Computed values

CoPt2Al4 (R-3m)
functional: r2SCAN meta-GGA
lattice parameter a: 4.169 Å
c-axis length: 20.31 Å
D$_{calc}$: 9.075 g/cm3
average distance from each atom to its closest neighbor: 2.532 Å
closest atom–atom distance: 2.521 Å

Cr$_{2}$Se$_{2}$ClI (Pmm2), atomically thin sheet, 1 layer
functional: DFT-LDA
maximum local spin moment: 3.320 μB

Mg2RuH6 (Fm-3m), (111) surface, 7.6 Å film
functional: vdW-DF-C09
ionization potential (IP): 5.30 eV

Li$_{2}$TlI$_{3}$ (P$\bar{4}$m2)
functional: HSE06 hybrid DFT
elastic constant C$_{44}$: 3.97 GPa
VRH Poisson's ratio: 0.356
longitudinal wave speed c$_{L}$ in a polycrystal: 2.180 km/s
isotropic aggregate V$_{S}$: 1.030 km/s
elastic Debye temperature θ$_{D}$: 105.6 K

Cu$_{3}$AsSe$_{4}$ (P$\bar{4}$3m), point defect $\mathrm{P_{Se}}$, 1 in 16
functional: r2SCAN meta-GGA
lattice parameter a: 5.534 Å
average bond length at the dopant site (4 nearest neighbors): 2.247 Å
lattice volume change on a per-atom basis: -1.260 %

HfZr2MoC4 (C2/m)
functional: DFT (PBEsol)
remark: without LO-TO splitting
highest optical phonon frequency at Γ: 684 1/cm

AgHgPS4 (Pc)
functional: HSE06 hybrid DFT
theoretical largest gap near E$_{F}$: 2.572 eV
theoretical energy gap between occupied and unoccupied states: 2.572 eV
observed: band gap = 2.63 eV (optical band gap)

Ta$_{2}$W$_{3}$Mo$_{4}$ (P$\bar{3}$m1), vanadium replacing Mo (next to 1 Mo, 3 Ta and 4 W), 1 in 16
functional: r2SCAN meta-GGA
DOS near E$_{F}$ (about ±0.4 eV): 0.403 states/eV per atom

Rh$_{3}$NiGa$_{2}$ (P$\bar{3}$m1)
functional: DFT (PBEsol)
remark: without LO-TO splitting
highest optical phonon frequency at Γ: 247 1/cm

Fe$_{7}$Ni$_{3}$ (C2/m), (100) face, 12.6 Å film
functional: r2SCAN meta-GGA
magnetic moment per atom: 2.16 μB/atom

CsHgBrICl (P2$_{1}$/m)
functional: HSE06 hybrid DFT
average volume per atom: 46.7 Å3/atom

Hf2NiC (Cmcm), (110) surface, 9.8 Å film
functional: HISS
work function φ: 3.28 eV

Sc$_{2}$Pt$_{4}$AlSi (Amm2)
functional: DFT (PBEsol)
min. optical phonon freq. at Γ (imag. as negative): 68.04 1/cm

SnPbGe$_{5}$Se$_{5}$Te$_{2}$ (Imm2)
functional: r2SCAN meta-GGA
remark: doubtful: the gap is so narrow that the bands may be inverted
direction-averaged hole mass m$_{h}$ (harmonic mean): 0.116 m0

BaS3 (Aea2), (100) surface, 10.3 Å film
functional: HISS+SOC
theoretical minimum vertical band gap: 2.633 eV
observed: BaS3 (P-421m): optical gap = 2.6 eV (give or take 0.1, at room temperature, from a Tauc plot of transmittance, on a polycrystalline film)

Ca$_{2}$SnBi$_{4}$ (I4/mmm), neutral point defect $\mathrm{V_{Ca}}$, 28-atom cell
functional: SOGGA
DOS near E$_{F}$ (about ±0.4 eV): 0.509 states/eV per atom

MgCd$_{2}$Se$_{2}$Te (P3m1), neutral point defect $\mathrm{Se_{Te}}$, 24-atom cell
functional: r²SCAN0
theoretical largest gap near E$_{F}$: 2.285 eV
theoretical energy gap between occupied and unoccupied states: 2.285 eV

monoclinic NaNiO$_{2}$, (100) face, 5.0 Å film
functional: r2SCAN meta-GGA
average distance from each atom to its closest neighbor: 1.923 Å
slab thickness d between the centres of the outermost atoms: 4.857 Å
closest atom–atom distance: 1.814 Å

Sr$_{2}$MgIn$_{2}$ (P4/mbm)
functional: PET-OMat-S (machine-learned potential)
Hill shear modulus: 10.69 GPa
VRH-averaged elastic modulus E: 28.23 GPa
elastic constant C$_{11}$: 32.47 GPa
elastic constant C$_{12}$: 23.16 GPa
elastic constant C$_{13}$: 21.00 GPa
elastic constant C$_{33}$: 41.15 GPa

Rb$_{2}$AgAuH$_{6}$ (I4/mmm), (100) face, 5.8 Å film
functional: r2SCAN meta-GGA
EA: 1.63 eV

YWN$_{3}$ (C2/c), (001) face, 8.7 Å film
functional: HSE06 hybrid DFT
ionization potential (IP): 6.17 eV

Sn4PtS10 (P-3m1), Se substituting for S (site 3 of 5), 1 in 30
functional: r²SCAN+rVV10
ΔE$_{sub}$: 0.29 eV

orthorhombic MnNiGe (Pnma), (010) face, 5.4 Å film
functional: HSE06 hybrid DFT
remark: doubtful: it includes the strain energy of another functional's geometry
surface formation energy: 1.40 J/m2

InGa$_{7}$Te$_{2}$Se$_{6}$ (P1), neutral point defect $\mathrm{Se_{Te}}$ (next to 1 Ga and 2 In), 32-atom cell, from the pure elements
functional: r²SCAN+D3(BJ)
remark: doubtful: it includes the strain energy of another functional's geometry
defect formation enthalpy ΔH$_{f}$: -0.60 eV

Sr$_{2}$Ir$_{2}$GaSi (P4mm), point defect $\mathrm{Al_{Si}}$, 1 in 4
functional: DFT (PBEsol)
DOS near E$_{F}$ (about ±0.4 eV): 0.449 states/eV per atom

MgSc$_{4}$Ag$_{5}$ (P4/mmm), neutral point defect $\mathrm{V_{Ag}}$ (site 3 of 3), 40-atom cell, from the pure elements
functional: SOGGA11
remark: doubtful: it includes the strain energy of another functional's geometry
defect formation enthalpy ΔH$_{f}$: 0.92 eV

Li$_{2}$O (P4$_{2}$/mnm), (001) face, 4.6 Å film
functional: r²SCAN+D4
theoretical electronic band gap: 3.15 eV
observed: bulk Li2O (Fm-3m): band gap = 8.0 eV

Ga4Al3P2As5 (R3m), Fe substituting for Ga (site 3 of 4), 1 in 12
functional: HSE06 hybrid DFT
remark: doubtful: the moment doesn't fit the electron count, so bands are partly filled on this k-mesh
theoretical largest gap near E$_{F}$: 0.967 eV
theoretical energy gap between occupied and unoccupied states: 0.000 eV
net spin magnetisation per cell: 3.5 μB
maximum local spin moment: 3.450 μB

MgZrPd$_{2}$ (Fm$\bar{3}$m), (110) face, 9.2 Å film
functional: r²SCAN+D3(BJ)-ATM
work function φ: 3.92 eV

Zr$_{3}$Se, (110) surface slab, about 8 Å thick, with Ti for the outermost Zr
functional: r2SCAN meta-GGA
remark: doubtful
work function φ: 3.30 eV

MgCd$_{4}$Te$_{5}$ (R3m)
functional: r2SCAN meta-GGA
lattice parameter a: 4.627 Å
c-axis length: 56.56 Å

L12 MgPt$_{3}$, (111) face, 9.0 Å film
functional: PET-OMat-S (machine-learned potential)
surface formation energy: 1.39 J/m2